Lattice constant a: theory against experiment

Fe4Nb4Si7 (I4/mmm): calculated: PBE 12.63 Å | expt.: 12.652 Å (Zr4Co4Ge7 type)
tetragonal YOCl (P4/nmm): calculated: PBE 3.909 Å; PBEsol 3.864 Å; r2SCAN 3.892 Å | expt.: 3.908 Å
YTi2Ga4 (I4/mmm): calculated: r2SCAN 6.715 Å; LDA 6.619 Å | expt.: 6.712 Å (diffraction)
ZnAl2Se4 (Fd-3m): calculated: PBEsol 10.55 Å; PBE 10.69 Å | expt.: 10.61 Å (spinel, high-pressure phase, made at 4.5 GPa and 400 C)
cubic BaFeO3 (Pm-3m): calculated: PBEsol 3.891 Å; r2SCAN 3.939 Å | expt.: 3.97 Å (cubic perovskite, powder)
EuHBr (P4/nmm): calculated: PBEsol 4.053 Å | expt.: 4.193 Å (powder, Guinier X-ray diffraction)
CrIr3 (Pm-3m): calculated: PBE 3.815 Å; r2SCAN 3.806 Å; PBEsol 3.777 Å | expt.: 3.801 Å (α', ordered Cu3Au type)
O3-NaCoO2: calculated: PBE 2.928 Å; PBEsol 2.89 Å; r2SCAN 2.884 Å | expt.: 2.88 Å (rhombohedral, ABCABC oxygen packing, powder); 2.886 Å (O3-type layered, 300 K, hexagonal setting, synchrotron powder XRD)